First-principles data

MnFePtNi in Pmmm, -1.5% biaxial strain in the (010) plane; PBEsol (remark: not the ground state); total magnetic moment per atom: 1.4 Bohr magnetons per atom
CdMnSSe in Cm, no. 8; PBEsol; total magnetic moment per atom: 0.0 Bohr magnetons per atom
Li2MnCo3O8 in R3m; PBEsol; total magnetic moment per atom: 0.1 Bohr magnetons per atom
Ir3Mn in P63/mmc, no. 194; RPBE (remark: not the ground state); total magnetic moment per atom: 0.4 Bohr magnetons per atom
CoFe2Pd in P4/mmm, no. 123, biaxially strained by -3% in the (001) plane; r2SCAN; total magnetic moment per atom: 2.0 Bohr magnetons per atom
cubic O3RuSr in Pm-3m, no. 221, under 2.5 GPa; r2SCAN; total magnetic moment per atom: 0.4 Bohr magnetons per atom [expt.: O3RuSr (Pnma) at ambient pressure: saturation moment per atom 0.32 μB]
VSnS2Se2 in P3m1, +1.6% biaxial strain in the (0001) plane; r2SCAN+rVV10; total magnetic moment per atom: 0.2 Bohr magnetons per atom
Nb10Cr3Si in P63/mmc; PBE; total magnetic moment per atom: 0.0 Bohr magnetons per atom
MnCo3 in P4/mmm, +2% biaxial strain in the (001) plane, other dimensions held; PBEsol; total magnetic moment per atom: 2.1 Bohr magnetons per atom [expt.: unstrained Co0.75Mn0.25 (alloy, Fm-3m): saturation moment per atom 0.5 μB (magnetisation)]
Co2F7Na in C2/c, no. 15; r2SCAN; total magnetic moment per atom: 0.0 Bohr magnetons per atom
Cl3Cr2F3, two-dimensional (2D) nanosheet, in-plane uniaxial ε = +1.6%, ⊥ shortest lattice translation; PBEsol; total magnetic moment per atom: 0.8 Bohr magnetons per atom
La4NiOS6 in P63mc, no. 186; HSEsol; total magnetic moment per atom: 0.2 Bohr magnetons per atom
CrS2 in Fd-3m, spins ferromagnetic; r2SCAN; total magnetic moment per atom: 0.7 Bohr magnetons per atom
Ni2Pt in I4/mmm, no. 139, fixed FeNi2 cell; rev-vdW-DF2; total magnetic moment per atom: 0.5 Bohr magnetons per atom
Co3Ni3Ru2 in P4mm, no. 99; PBE; total magnetic moment per atom: 1.0 Bohr magnetons per atom
CoCs2Na3O4 in Ibam, no. 72; PBE+U; total magnetic moment per atom: 0.0 Bohr magnetons per atom
SrP2Cr2O8 in P1; PBE+U; total magnetic moment per atom: 0.6 Bohr magnetons per atom
Eu3STe2 in P-3m1; r2SCAN; total magnetic moment per atom: 3.5 Bohr magnetons per atom
Cd3Pr in R-3m, no. 166; LDA; total magnetic moment per atom: 0.0 Bohr magnetons per atom
AlFeLa2O6 in P4/mmm, no. 123, under 12 GPa; PBE+U; total magnetic moment per atom: 0.5 Bohr magnetons per atom
AuCoMn2 in P4/mmm, no. 123, under +1.8% shear between [110] and [001]; PBEsol (remark: not the ground state); total magnetic moment per atom: 2.2 Bohr magnetons per atom
FeI4Li, two-dimensional (2D) nanosheet; AM05; total magnetic moment per atom: 0.0 Bohr magnetons per atom
ilmenite-type MnNiO3 in R-3, no. 148, biaxially strained by +1.6% in the (0001) plane; PBE; total magnetic moment per atom: 0.2 Bohr magnetons per atom [expt.: unstrained MnNiO3 (R-3): saturation moment per atom 0.152 μB (0 K)]
MnZn in Pm-3m, no. 221; r2SCAN; total magnetic moment per atom: 1.9 Bohr magnetons per atom